Calculated properties

crystal	space group	case	theory	remark	result	expt.
Zn2SiO4-V	Imma	-3.6% biaxial strain in the (100) plane	r2SCAN	-	lattice constant a 5.935 Å; lattice constant b 11.10 Å; lattice constant c 8.093 Å; density 5.552 g/cm³; mean distance to the nearest neighbour 1.770 Å; shortest distance from Si to its first shell of neighbours 1.625 Å	Zn2SiO4 (Imma): a = 5.74, b = 11.507, c = 8.396 Å (diffraction, on the paper's own axes); unstrained Zn2SiO4 (beta (modified spinel), Imma): density 5.34 g/cm³
FePdPt2Ni4	P-4m2	-	PBEsol	-	lattice constant a 3.654 Å; lattice constant c 14.76 Å; density 13.26 g/cm³; mean distance to the nearest neighbour 2.557 Å; shortest distance from Ni to its first shell of neighbours 2.532 Å; longest distance from Ni to its first shell of neighbours 2.676 Å	-
Ta5Pd2	I4/mmm	-	PBEsol	without LO-TO splitting	highest zone-center phonon 189 cm-1	-
ordered Hg0.75Zn0.25S0.25Te0.75	R3m	+1.8% shear deformation between [11-20] and [0001]	MS0	doubtful: the gap is so narrow that the bands may be crossed or inverted	calculated smallest direct gap 0.067 eV	-
Ta4Pd3Pt	Fmm2	-	SOGGA	-	calculated band gap 0.00 eV	-
Na2ZnBr4	Cmmm	(001) in-plane biaxial strain of +2%	MGGAC	doubtful	hole mass (harmonic mean over directions) 1.307 m_e	-
TiAgGa	P63/mmc	-	SevenNet-0 (machine-learned potential)	-	volume 16.9 Å³/atom	-
BP	P42/mnm	-	LDA	-	calculated band gap 0.29 eV	BP (F-43m): band gap 2.0 eV (298 K)
C6H10N22O4	P-1	under 1.5 GPa pressure	PET-OMAD-S+D3(BJ) (machine-learned potential)	without LO-TO splitting	highest zone-center phonon 3421 cm-1	C6H10N22O4 (P-1) at ambient pressure: highest zone-centre phonon 3417 cm⁻¹ (infrared)
Na2AgTlF6	R3	(11-20) in-plane biaxial strain of -3%	r2SCAN	-	volume 14.4 Å³/atom	-
CrTe2	Pnnm	(001)-plane biaxial strain: +1%, cell clamped out of plane	PBEsol	not the ground state	density of states within about 0.2 eV of the Fermi level 0.553 states/eV per atom; largest spin moment on one atom 2.374 μB; energy relative to the unstrained cell 2.561 meV/atom; mean in-plane stress, positive in tension 1.768 GPa	-
Pb3Cd3SSe5	P3m1	-	PBEsol	doubtful: the gap is so narrow that the bands may be inverted	electron effective mass 0.19 m_e	-
TiZnCd2In3	C2/m	-	PBEsol	-	density of states within about 0.2 eV of the Fermi level 0.370 states/eV per atom	-
NaNbWO6	P-421m	(001) in-plane biaxial strain of +0.5%	GLLB-SC	-	hole mass (harmonic mean over directions) 4.989 m_e	-
Ge2SnO4	C2/m	-	r2SCAN	-	density 5.429 g/cm³; mean distance to the nearest neighbour 1.951 Å; lattice constant a 14.22 Å; lattice constant b 3.154 Å; lattice constant c 4.641 Å; β of the conventional cell 105.6 °	-
ordered In0.75Ga0.25As	I4/mmm	(001) in-plane biaxial strain of +0.8%	BEEF-vdW	-	density of states within about 0.2 eV of the Fermi level 0.576 states/eV per atom	-
C16H8Br2As2O2	P21/c	-	r2SCAN+D3(BJ)	doubtful: the cells may differ in a second way, such as a distortion that only some of them made, so their differences needn't come from the stated change	calculated smallest direct gap 0.774 eV	-
FeAlGe	Pnma	-	r2SCAN	-	Poisson's ratio (Hill average) 0.253; longitudinal speed of sound in a polycrystal 6.360 km/s; transverse speed of sound in a polycrystal 3.660 km/s; elastic Debye temperature 513.8 K	-
MnNi2	Immm	-	LDA	not the ground state; doubtful: it includes the strain energy of another functional's geometry	formation energy 0.02 eV/atom	-
TaSn3S8	P-3m1	(0001) in-plane biaxial strain of -0.5%	r2SCAN+D3(BJ)	-	volume 21.9 Å³/atom	-
CsLiO8BrCl	R3m	-	HSE06	-	calculated band gap 4.77 eV	-
Zr2WSi2	P4/mbm	(001) in-plane biaxial strain of +2.4%	rev-vdW-DF2	-	density of states within about 0.2 eV of the Fermi level 0.342 states/eV per atom; energy relative to the unstrained cell 19.65 meV/atom; mean in-plane stress, positive in tension 7.507 GPa	-
Ba3SrTa2O9	P63/m	-	r2SCAN	-	volume 16.6 Å³/atom	volume 16.35 Å³/atom (diffraction)
MgNi2	Fd-3m	-	MACE-MPA-0 (machine-learned potential)	-	shear modulus (Hill average) 58.51 GPa; Young's modulus (Hill average) 151.3 GPa; elastic constant C11 182.2 GPa; elastic constant C12 91.96 GPa; elastic constant C44 69.60 GPa; Poisson's ratio (Hill average) 0.293	-